- titanium oxide (TiO2) (No. 62): revTPSS (remark: doubtful: it includes the strain energy of another functional's geometry) energy of formation -2.92 eV per atom [experimental value: TiO2 (phase not stated): formation enthalpy -944.7 kJ/mol (298 K)]
- C1 Si1 Ta1 Ti1 (No. 160): DFT-PBEsol density of states within about 0.2 eV of the Fermi level 0.582 states/eV per atom, mean Fermi velocity 4.456 10⁵ m/s
- ordered In0.5Al0.5Sb (No. 160): DFT-PBE (remark: without LO-TO splitting) top optical phonon 298 cm⁻¹
- tetragonal K2SnCl6 (P4/mnc), +3.6% biaxial strain in the (001) plane: DFT-PBE strain normal to the (001) plane -3.053 %
- Pt1 S2 Se2 Sn1 (No. 156): HSE06@PBE calculated smallest direct gap 1.569 eV
- C1 Si4 (No. 8), ε_biax = +1% in the (0001) plane: Tersoff (force field) energy relative to the unstrained cell 2.355 meV/atom, mean in-plane stress, positive in tension 2.360 GPa
- Ag3 Br2 Cl1 (No. 164): DFT (r2SCAN) static permittivity 12.0
- copper sulfide (CuS) (No. 186), pressure: 12 GPa: DFT-PBEsol lattice constant a 3.411 Å, lattice constant c 12.07 Å, density 5.220 g/cm³, mean distance to the nearest neighbour 2.140 Å, mean distance from the Cu site to its 4 nearest neighbours 2.152 Å [experimental value: CuS (covellite, P63/mmc) at ambient pressure: density 4.6 g/cm³]
- C1 N1 Nb1 Ti1 (No. 123): MACE-MPA-0 (machine-learned potential) shear modulus (Hill average) 166.8 GPa, Young's modulus (Hill average) 422.9 GPa, elastic constant C11 535.6 GPa, elastic constant C12 253.8 GPa, elastic constant C13 160.4 GPa, elastic constant C33 520.0 GPa [experimental value: C1 N1 Nb1 Ti1 (alloy, Fm-3m): Young's modulus 460 GPa (sound velocity)]
- Ba2LaCu3O7 (Pmmm), -2% uniaxial strain along [001]: DFT-PBE energy relative to the unstrained cell 2.385 meV/atom, uniaxial stress, positive in tension -2.576 GPa
- intermetallic W3Nb (No. 10): PET-OMAD-S (machine-learned potential) volume 16.1 Å³ per atom
- sodium gallium oxide (NaGaO2) (No. 166): r2SCANh calculated band gap 4.80 eV
- calcium cadmium molybdenum oxide (CaCdMo2O8) (No. 82), ε_biax = -1% in the (100) plane: DFT-PBEsol volume 12.3 Å³ per atom
- ordered ZnSn0.5Ge0.5O3 (No. 146), +1% [0001] uniaxial strain: DFT (LDA) mean electron mass 0.22 electron masses
- ordered GaTe0.5Se0.5 (No. 187): PET-OMat-S+D3(BJ) (machine-learned potential) shear modulus (Hill average) 16.97 GPa, Young's modulus (Hill average) 42.66 GPa, elastic constant C11 77.74 GPa, elastic constant C12 22.67 GPa, elastic constant C13 11.46 GPa, elastic constant C33 37.34 GPa
- nickel silicide (NiSi) (No. 59), ε_biax = +0.75% in the (001) plane: PET-OMat-S (machine-learned potential) volume 11.7 Å³ per atom [experimental value: unstrained NiSi (Pnma): volume 12.15 Å³/atom (diffraction)]
- Co3 Li2 O8 Sb1 (No. 166): DFT-PBE density 5.190 g/cm³, mean distance to the nearest neighbour 1.947 Å, lattice constant a 5.789 Å, lattice constant c 14.57 Å, mean distance from the Sb site to its 6 nearest neighbours 2.030 Å
- tin telluride (SnTe2), 2D slab: DFT-PBE density of states within about 0.2 eV of the Fermi level 0.501 states/eV per atom
- niobium titanium vanadium oxide (NbTiV2O8) (No. 6): MACE-MPA-0 (machine-learned potential) lowest optical phonon at the zone centre (negative if imaginary) -85.07 cm⁻¹
- ordered Bi2S1.5Te1.5, 2D slab, in-plane uniaxial ε = +1%, ⊥ shortest lattice translation: PET-OMAD-S (machine-learned potential) energy relative to the unstrained cell 0.419 meV/atom, uniaxial stress, positive in tension 0.447 N/m
- bcc Fe (Im-3m), +2% biaxial strain in the (001) plane: DFT (r2SCAN) net moment 2.63 μB per atom [experimental value: unstrained Fe (Im-3m): saturation moment per atom 2.2 μB (bulk)]
- strontium aluminum zirconium oxide (SrAl2ZrO6) (No. 123), pressure: 4 GPa: HSE06@PBE calculated smallest direct gap 4.330 eV
- ordered PbS0.5Se0.5 (No. 166): DFT-PBE energy of formation -0.56 eV per atom
- Cd3CoC4O12 (R-3): PBE+U volume 11.4 Å³ per atom